CSe2 in Pa-3
functional: MS-PBEl
calculated band gap: 2.60 eV

MnAgCu2 in R-3m
functional: OFR2
calculated band gap: 0.00 eV

MgZrPdCd in F-43m
functional: r2SCAN meta-GGA
calculated band gap: 0.00 eV

MgCdZnSnS4 in I-4
functional: r2SCAN meta-GGA
calculated band gap: 1.18 eV

Tl2GeSe3 in P-1
functional: SOGGA
calculated band gap: 0.80 eV
experiment: band gap = 1.7 eV (triclinic)

Sr4Pd8Bi3Sb in Fmm2, +3% biaxial strain in the (010) plane
functional: DFT (PBEsol)
calculated band gap: 0.00 eV

VW3S4Se4 in Imm2
functional: PBEsol+DMFT
calculated band gap: 0.00 eV

Ag7Au in C2/m, on the lattice of Ag7Cu
functional: HSE06 hybrid DFT
calculated band gap: 0.00 eV

Rb2Sb2TeSe3 in P1
functional: B3LYP
calculated band gap: 2.40 eV

W2SSe2Te in P3m1, +1.6% biaxial strain in the (0001) plane, other dimensions held
functional: GLLB-SC
calculated band gap: 0.65 eV

TaTi5Pt2 in P-4m2
functional: r2SCAN meta-GGA
calculated band gap: 0.00 eV

NiAuCuIn in F-43m
functional: HSE06 hybrid DFT
calculated band gap: 0.00 eV

Sb2SeTe2 in R3m
functional: DFT-LDA
calculated band gap: 0.24 eV
experiment: Sb2SeTe2 (alloy, R-3m): band gap = 0.38 eV (4.2 K, infrared transmission)

Re6CoNi in P-6m2
functional: r2SCAN meta-GGA
calculated band gap: 0.00 eV

Te in P3121
functional: HSE06 hybrid DFT
calculated band gap: 0.98 eV
experiment: band gap = 0.33 eV

BaPb in P-1
functional: r2SCAN meta-GGA
calculated band gap: 0.00 eV